DFT results

Task: estimate the DFT (PBEsol) result for MgHg6Te7 [R3m] (-1.6% uniaxial strain along [0001]).
Answer: volume 34.1 Å^3/atom

Task: estimate the PET-OMat-S (machine-learned potential) result for Cd₂S₅Se₃Zn₆ [P3m1].
Answer: volume 22.9 Å^3/atom

Q: What does HISS give for AuBa₂Sr₂Zn [P4̄m2]?
A: The volume is 43.3 Å^3/atom.

Task: estimate the DFT-LDA result for LuS₃Sc₂ [P3̄m1].
Answer: volume 17.2 Å^3/atom

Task: estimate the PET-OMAD-S (machine-learned potential) result for Cd₃Hg₂STe₄ [R3m].
Answer: volume 32.4 Å^3/atom

Task: estimate the MACE-MPA-0+D3(BJ) (machine-learned potential) result for CsPS3 [Immm].
Answer: volume 29.5 Å^3/atom

Task: estimate the DFT-LDA result for Hf₂S₆Ti [P3̄m1] (biaxial ε∥ = +2%, (0001) plane).
Answer: volume 20.3 Å^3/atom

Task: estimate the MS0 result for HfN₂Zn [I4₁/amd].
Answer: volume 11.3 Å^3/atom

Q: What does PET-OMat-S (machine-learned potential) give for AuI₄Rb₅ [I4/mmm] (biaxial ε∥ = +1%, (001) plane)?
A: The volume is 52.3 Å^3/atom.

Q: What does SG4 give for MgTe [F4̄3m]?
A: The volume is 33.2 Å^3/atom.
As measured, MgTe (P63mc) has a volume of 33.00 Å³/atom (diffraction).

Q: What does DFT-LDA give for N₂TiZr [Pmmn]?
A: The volume is 10.4 Å^3/atom.

Q: What does PET-OMAD-S+D3(BJ) (machine-learned potential) give for FN₃O₂S [Cc] (P = 0.5 GPa)?
A: The volume is 13.6 Å^3/atom.